First-principles data

In the lab, unstrained Sr2SnO4 (Cmce) shows an optical gap of 4.6 eV (roughly, at an unstated temperature, by optical absorption). HSE06@PBE gives Ruddlesden-Popper Sr2SnO4 [I4/mmm] ((001)-plane biaxial strain: +1.5%) a calculated band gap of 3.97 eV.